First-principles data

Within rVV10, W$_{2}$O$_{2}$Cl$_{3}$F$_{3}$ (space group Pm) is found to have a V/N of 20.2 Å3/atom.
InAl$_{3}$N$_{3}$As (space group P3m1) was studied in BEEF-vdW, where its ΔH$_{f}$ equals -0.49 eV atom⁻¹.
PF$_{3}$ (space group Ama2) (under 1.5 GPa pressure) was studied in r²SCAN+D3(BJ)-ATM, where its theoretical E$_{g}$ equals 6.12 eV.
Zn$_{6}$TeS$_{4}$Se (space group Cm) was studied in Stillinger-Weber (force field), where its min. optical phonon freq. at Γ (imag. as negative) equals 88.16 cm⁻¹.
Y$_{2}$AlInO$_{6}$ (space group P2$_{1}$/c) was studied in MACE-MPA-0+D3(BJ) (machine-learned potential), where its Voigt–Reuss–Hill shear modulus equals 84.99 GPa, its Young's modulus (Voigt–Reuss–Hill average) equals 220.4 GPa, its ν$_{VRH}$ equals 0.296, its longitudinal wave speed c$_{L}$ in a polycrystal equals 7.052 km/s, its transverse elastic wave velocity in the polycrystal equals 3.793 km/s and its θ$_{D}$ from the mean sound velocity equals 555.7 K.
In$_{2}$CuO$_{4}$ (space group P4/ncc) was studied in DFT-r2SCAN (remark: not the ground state), where its V/N equals 12.0 Å3/atom. Measurements on In2CuO4 (I4/mmm) find a volume of 13.51 Å³/atom (diffraction).
Sc2InN3 (space group C2/c) was studied in DFT-PBEsol, where its min. optical phonon freq. at Γ (imag. as negative) equals 132.7 cm⁻¹, its direction-averaged lattice contribution to the thermal conductivity at 300 K equals 10.36 W m⁻¹ K⁻¹ and its lattice thermal conductivity (κ$_{xx}$ + κ$_{yy}$ + κ$_{zz}$)/3 at 300 K with one isotope per element equals 10.37 W m⁻¹ K⁻¹.
Within DFT-PBEsol, NiAs-type ScTe is found to have an a-axis lattice constant of 4.047 Å, a cell parameter along the c axis of 6.942 Å, a D$_{calc}$ of 5.821 g/cm3 and an average nearest-neighbor distance of 2.910 Å. In the lab, it shows a = 4.12, c = 6.748 Å (NiAs type, 298 K) and a density of 5.65 g/cm³ (hexagonal, 298 K).